{"compound": "GeSi3O8", "space_group": "P-4", "system": "Ga substituting for Si (site 2 of 2), 1 in 6", "method": "PET-OMat-S (machine-learned potential)", "energy of substitution [eV]": 5.56}
{"compound": "α-divanadium pentoxide", "space_group": "Pmmn", "system": "2D form, 1 ML", "method": "r2SCAN+rVV10", "ionization potential [eV]": 9.17}
{"compound": "α-aluminium(311)", "system": "d_slab = 10.9 Å", "method": "r2SCAN+D3(BJ)", "remark": "doubtful: it includes the strain energy of another functional's geometry", "surface formation energy [J m⁻²]": 1.36, "experiment": "Al (fcc, Fm-3m): mean surface energy = 1.169 J/m² (polycrystal, ultrasonic measurement)"}
{"compound": "indium(II) sulfide", "system": "phosphorus on the sulfur site in a sheet, doped with 25% phosphorus", "method": "DFT-PBE", "remark": "doubtful", "M_tot per cell [μB]": 0.410, "largest local magnetic moment (spin contribution) [μB]": 0.090}
{"compound": "SnGe2Si3N8", "space_group": "Pm", "system": "neutral nitrogen vacancy (site 1 of 8), 28-site supercell", "method": "DFT-PBEsol", "M_tot per cell [μB]": 0.957, "largest local magnetic moment (spin contribution) [μB]": 0.202}
{"compound": "Ag4BrCl3", "space_group": "P-43m", "method": "r2SCAN+D3(BJ)", "average high-frequency dielectric constant": 3.695, "n∞ (orientational average)": 1.922, "birefringence Δn (ne − no)": 0.000}
{"compound": "NiFe", "space_group": "Pmmn", "system": "(100) surface, 3.8 Å film", "method": "DFT-PBEsol", "surface formation energy [J m⁻²]": 2.65}
{"compound": "silicon(IV) oxide", "space_group": "C2", "system": "neutral oxygen interstitial, 24-atom supercell, O-rich conditions", "method": "DFT-PBE", "remark": "doubtful: it includes the strain energy of another functional's geometry", "formation energy [eV]": 1.65}
{"compound": "SnPtS2Se2", "space_group": "P2/m", "method": "DFT (LDA)", "remark": "doubtful: it includes the strain energy of another functional's geometry", "formation energy [eV/atom]": -0.47}
{"compound": "ZnCo2S4", "space_group": "Fd-3m", "system": "neutral fluorine interstitial defect, 28-site supercell", "method": "DFT-PBEsol", "largest host-atom relaxation distance [Å]": 0.708}
{"compound": "wurtzite BeO", "space_group": "P63mc", "system": "Li substituting for Be, under +2.4% of biaxial strain in the (0001) plane, 12.5% Li", "method": "DFT-PBE", "unit cell dimension a [Å]": 2.779, "c-axis length [Å]": 4.457, "average distance from the dopant site to its 4 nearest neighbors [Å]": 1.839, "volumetric strain based on volume per atom [%]": 2.035}
{"compound": "MgZn7O8", "space_group": "Pm", "system": "copper on the zinc site (site 7 of 7), doped with 14.3% copper", "method": "DFT-r2SCAN", "M_tot per cell [μB]": 1, "largest local magnetic moment (spin contribution) [μB]": 0.632}
{"compound": "ZnAl2", "space_group": "P-3m1", "system": "(10-10) surface, 7.3 Å film", "method": "DFT-PBEsol", "mean nearest-neighbour distance [Å]": 2.659, "geometric slab thickness excluding atomic radii [Å]": 6.243, "separation of the closest pair of atoms [Å]": 2.648}
{"compound": "CdZn2SSe2", "space_group": "Cm", "method": "PET-OMAD-S (machine-learned potential)", "K0 [GPa]": 62}
{"compound": "germanium disulphide", "space_group": "P4_2/nmc", "system": "2D form, 1 ML", "method": "PBE+D3(BJ)", "CBM depth below vacuum [eV]": 4.12}
{"compound": "Ga2NAs(11-20)", "space_group": "P3m1", "system": "d_slab = 5.4 Å", "method": "RPBE", "calculated Eg [eV]": 0.58}
{"compound": "chromium monoboride", "system": "thin film exposing the (001) face, ~7 Å thick, outermost Cr replaced by Fe", "method": "DFT-PBE", "mean nearest-neighbour distance [Å]": 1.941, "vertical distance between the top and bottom atoms [Å]": 5.796, "separation between a replacement atom and the closest atom in the rest of the thin film [Å]": 2.051}
{"compound": "Zr2N", "space_group": "P42/mnm", "system": "neutral N vacancy, 24-atom cell, N-rich", "method": "MACE-MPA-0 (machine-learned potential)", "formation energy [eV]": 3.96}
{"compound": "HfTiSnSiO8", "space_group": "I-4m2", "method": "DFT-r2SCAN", "highest Γ-point phonon frequency of the simulation cell [cm-1]": 982.3}
{"compound": "ZrTiN", "space_group": "Pmn21", "system": "(100) surface, 4.7 Å film", "method": "DFT-PBEsol", "calculated Eg [eV]": 0.00}
{"compound": "1T-vanadium(IV) telluride", "space_group": "P-3m1", "method": "rev-vdW-DF2", "average volume per atom [Å^3/atom]": 24.7, "experiment": "VTe2 (C2/m): volume = 24.47 Å³/atom (diffraction)"}
{"compound": "WMo3S8", "space_group": "P-6m2", "system": "neutral W interstitial, 48-atom cell, from the pure elements", "method": "DFT-PBEsol", "remark": "doubtful: it includes the strain energy of another functional's geometry", "formation energy [eV]": 5.53}
{"compound": "Li2BiNbO6", "space_group": "Amm2", "method": "DFT-PBE", "unit cell dimension a [Å]": 5.886, "unit cell dimension b [Å]": 6.788, "c-axis length [Å]": 7.703, "calculated density [g cm⁻³]": 4.443, "mean nearest-neighbour distance [Å]": 1.941, "mean interatomic distance between niobium and its 5 nearest neighbouring atoms [Å]": 1.961}
{"compound": "Ta2F", "space_group": "Fmmm", "system": "neutral tantalum vacancy, 36-atom supercell, Ta-rich conditions", "method": "DFT-PBEsol", "formation energy [eV]": 1.52}
{"compound": "antiperovskite Sr3PbO", "space_group": "Pm-3m", "method": "MS2", "average volume per atom [Å^3/atom]": 27.8, "experiment": "volume = 27.32 Å³/atom (diffraction)"}
{"compound": "chalcopyrite CuBS2(110)", "system": "d_slab = 3.5 Å", "method": "PET-MAD-S 1.6 (machine-learned potential)", "surface formation energy [J m⁻²]": 0.27}
{"compound": "VGe2Sb(11-20)", "space_group": "R3m", "system": "d_slab = 5.5 Å", "method": "DFT-r2SCAN", "calculated Eg [eV]": 0.00}
{"compound": "face-centered cubic platinum(001)", "system": "d_slab = 11.8 Å", "method": "DFT-PBEsol", "vacuum work function [eV]": 5.79, "experiment": "Pt (fcc, Fm-3m): work function = 5.32 eV"}
{"compound": "CdMgTe2(11-20)", "space_group": "P3m1", "system": "d_slab = 9.1 Å", "method": "HSE06@PBE", "ionization potential [eV]": 6.09}
{"compound": "AgAl6", "space_group": "C2/m", "system": "zinc on the silver site, on 1 of 4 sublattice sites", "method": "DFT-PBE", "remark": "doubtful", "electronic density of states near the Fermi level (within about 0.4 eV) [states/eV per atom]": 0.368}
{"compound": "monoclinic ZrO2", "space_group": "P21/c", "system": "Ta substituting for Zr, 25% Ta", "method": "DFT-PBE", "remark": "doubtful", "M_tot per cell [μB]": 0.103, "largest local magnetic moment (spin contribution) [μB]": 0.025}
{"compound": "Ge8S2Se3Te3", "space_group": "Pm", "system": "neutral germanium vacancy (site 5 of 8), 32 atoms per supercell, pure elements as reference", "method": "rVV10", "formation energy [eV]": 0.98}